Simulation summary

[HSE06 hybrid DFT] Ga4As3Sb (R3m): calculated smallest direct gap = 0.423 eV [experiment: GaAs0.75Sb0.25 (alloy, F-43m): band gap 1.08 eV (film, 300 K, photoemission)]
[DFT (PBEsol)] Hf1 Nb1 O8 Ti2 (C2/m): mean distance from the Nb site to its 6 nearest neighbours = 1.998 Å
[DFT (PBE)] lithium iodide (LiI) (P6₃mc) (remark: without LO-TO splitting): highest zone-center phonon frequency = 296 cm⁻¹ [experiment: LiI (Fm-3m): highest zone-centre phonon 144 cm⁻¹ (film, far-infrared transmission)]
[DFT (PBEsol)] ilmenite-type NiMnO3 (R-3): largest spin moment on one atom = 2.449 μB [experiment: ordered moment 2.2 μB (for Mn, neutron diffraction)]
[r2SCAN+rVV10] Pb4 S5 Sb2 Te2 (R3̄m): calculated smallest direct gap = 0.431 eV
[DFT (PBEsol)] As2 Au1 Hg1 Pb1 (Cm): density of states within about 0.2 eV of the Fermi level = 0.331 states/eV per atom
[GW (G0W0 from PBE)] tungstia (WO₃) (Pm3̄m), biaxially strained by -0.8% in the (110) plane: calculated smallest direct gap = 2.304 eV [experiment: unstrained WO3 (P21/c): smallest direct gap 3.5 eV (direct optical gap, photoelectrochemical)]
[r2SCAN meta-GGA] AuInSe2, sheet (remark: doubtful): work function = 4.5 eV